Crystal & Symmetry & System & Theory & Theoretical direct band gap [eV] & measured \\
\hline
BiAgCs2Br6 double perovskite & - & after r2SCAN+rVV10 structural relaxation & HISS & 3.57 & BiAgCs2Br6 (Fm-3m): smallest direct gap 2.5 eV (film, optical absorption) \\
SnCdTl2Se4 & I-42m, no. 121 & - & SCAN & 0.96 & band gap 1.32 eV (300 K, optical absorption) \\
Hg3AsS4Br & P6_3mc, no. 186 & single point on the r2SCAN geometry & HSE06 with spin-orbit coupling & 2.57 & - \\
PbFCl-type SrClF & - & - & rVV10 & 5.77 & - \\
Zn2P2S6 & C2/m, no. 12 & - & r2SCAN-L & 2.70 & - \\
orthorhombic GeS & Pnma, no. 62 & after r2SCAN+rVV10 structural relaxation & PBE0 & 2.36 & smallest direct gap 1.6 eV (single crystal, room-temperature absorption) \\
Lu7CsS11 & Cmce, no. 64 & after r2SCAN+rVV10 structural relaxation & HISS & 3.30 & - \\
RbY(TeO3)2 & Pnma & - & r2SCAN+D4 & 3.42 & - \\
Rb2TeI6 & Fm-3m, no. 225 & after r2SCAN+rVV10 structural relaxation & CAM-B3LYP & 4.26 & - \\
In2La2BaSe7 & Pbam, no. 55 & after r2SCAN+rVV10 structural relaxation & G0W0@PBE & 1.64 & - \\
In6S7 & P2_1/m, no. 11 & single point on the r2SCAN geometry & G0W0@PBE & 0.95 & band gap 0.75 eV (intrinsic dark conductivity) \\
Na2WO4 & Fd-3m & - & PBE0 & 7.45 & - \\